First-principles data

We ran DFT (r2SCAN) on Lu2Mn3O6 in P-1 and found that its maximum magnetic moment on an individual atom is 4.10 μ_B, its μ_0M_s is 0.00 T and its energy change from FM to the most stable non-FM ordering is -75 meV per magnetic atom. When Sc3Co7B2 in R-3m is calculated with DFT (r2SCAN), the maximum magnetic moment on an individual atom is 1.79 μ_B, the μ_0M_s is 0.00 T, the abs((N_↑ − N_↓)/(N_↑ + N_↓)) at EF is 0.00 % and the energy change from FM to the most stable non-FM ordering is -25 meV per magnetic atom. We ran DFT (r2SCAN) on thiospinel FeSc2S4 and found that its maximum magnetic moment on an individual atom is 3.34 μ_B and its μ_0M_s is 0.00 T. We ran DFT (r2SCAN) on hexagonal Laves phase MgCo2 and found that its maximum magnetic moment on an individual atom is 1.87 μ_B, its μ_0M_s is 0.94 T, its abs((N_↑ − N_↓)/(N_↑ + N_↓)) at EF is 61 % and its energy change from FM to the most stable non-FM ordering is 67 meV per magnetic atom. We ran PBE0 on NaMn2FeO6 in C2/m and found that its maximum magnetic moment on an individual atom is 3.99 μ_B, its μ_0M_s is 0.09 T and its energy change from FM to the most stable non-FM ordering is -40 meV per magnetic atom. When MnIr4Ga3 in Im-3m is calculated with DFT (r2SCAN), the maximum magnetic moment on an individual atom is 3.81 μ_B, the μ_0M_s is 0.00 T, the abs((N_↑ − N_↓)/(N_↑ + N_↓)) at EF is 0.00 % and the energy change from FM to the most stable non-FM ordering is -100 meV per magnetic atom. We ran DFT (r2SCAN) on boron sillenite (Bi12BO20) and found that its maximum magnetic moment on an individual atom is 0.15 μ_B, its μ_0M_s is 0.02 T, its abs((N_↑ − N_↓)/(N_↑ + N_↓)) at EF is 100 % and its energy change from FM to the most stable non-FM ordering is 14 meV per magnetic atom. When LiGdHg2Cd12S16 in Cm is calculated with r²SCAN+rVV10 (remark: the magnetic order is undecided), the maximum magnetic moment on an individual atom is 6.97 μ_B, the μ_0M_s is 0.10 T and the energy change from FM to the most stable non-FM ordering is -1 meV per magnetic atom. When Ni3Cu2 in C2/m is calculated with DFT (r2SCAN) (remark: the magnetic order is undecided), the maximum magnetic moment on an individual atom is 0.79 μ_B, the μ_0M_s is 0.00 T, the abs((N_↑ − N_↓)/(N_↑ + N_↓)) at EF is 0.00 % and the energy change from FM to the most stable non-FM ordering is -2 meV per magnetic atom. When Ta2NiRu in Cmcm is calculated with DFT (r2SCAN) (remark: the magnetic order is undecided), the maximum magnetic moment on an individual atom is 0.13 μ_B, the μ_0M_s is 0.04 T, the abs((N_↑ − N_↓)/(N_↑ + N_↓)) at EF is 22 % and the energy change from FM to the most stable non-FM ordering is 1 meV per magnetic atom. We ran DFT (r2SCAN) on B20 MnSi in P213 and found that its maximum magnetic moment on an individual atom is 2.19 μ_B, its μ_0M_s is 1.00 T, its abs((N_↑ − N_↓)/(N_↑ + N_↓)) at EF is 67 % and its energy change from FM to the most stable non-FM ordering is 59 meV per magnetic atom. As measured, it has an ordered moment of 0.4 μB (B20, for Mn, approximate, low-temperature helical phase) and a saturation magnetisation of 0.188 T (field-induced saturation, low temperature). We ran DFT (r2SCAN) on YFe3 in R-3m and found that its maximum magnetic moment on an individual atom is 2.69 μ_B, its μ_0M_s is 1.20 T, its abs((N_↑ − N_↓)/(N_↑ + N_↓)) at EF is 46 % and its energy change from FM to the most stable non-FM ordering is 103 meV per magnetic atom. In experiments on YFe3 (R-3m), the ordered moment is 1.77 μB (polycrystal, for Fe, 2 K, mean over Fe sites) and the saturation moment per atom is 1.25 μB. We ran DFT (r2SCAN) on In7Re(BO3)8 in P-1 (remark: the magnetic order is undecided) and found that its maximum magnetic moment on an individual atom is 1.08 μ_B, its μ_0M_s is 0.06 T and its energy change from FM to the most stable non-FM ordering is 0.0 meV per magnetic atom. When Fe11O17 in C2/c is calculated with r²SCAN+U, the maximum magnetic moment on an individual atom is 3.89 μ_B, the μ_0M_s is 0.00 T and the energy change from FM to the most stable non-FM ordering is -224 meV per magnetic atom. We ran DFT (r2SCAN) on Co3CdN in Pm-3m and found that its maximum magnetic moment on an individual atom is 1.25 μ_B, its μ_0M_s is 0.78 T, its abs((N_↑ − N_↓)/(N_↑ + N_↓)) at EF is 49 % and its energy change from FM to the most stable non-FM ordering is 46 meV per magnetic atom. We ran DFT (r2SCAN) on Lu2FeIr5B2 in P4/mbm and found that its maximum magnetic moment on an individual atom is 3.43 μ_B, its μ_0M_s is 0.38 T, its abs((N_↑ − N_↓)/(N_↑ + N_↓)) at EF is 24 % and its energy change from FM to the most stable non-FM ordering is 22 meV per magnetic atom.